Q: What does MS2 give for GaAl2P3 (space group P3m1)?
A: The calculated smallest valence-to-conduction band gap at the same k-point is 2.676 eV.

Task: estimate the vdW-DF-C09 result for the (010) facet of zirconium ruthenium phosphide (ZrRuP) (space group Pnma) (3.9 Å thick film).
Answer: DOS within ~0.2 eV of E_F 0.779 states/eV per atom

Q: What does DFT (PBEsol) give for ZrGeTe (space group P4/nmm)?
A: The volume per atom is 21.1 Å³ per atom.
Measurements on it find a volume of 21.42 Å³/atom (diffraction).

Q: What does PBE+U+D3(BJ) give for delafossite LaCuO2 (space group R-3m)?
A: The calculated smallest valence-to-conduction band gap at the same k-point is 3.067 eV.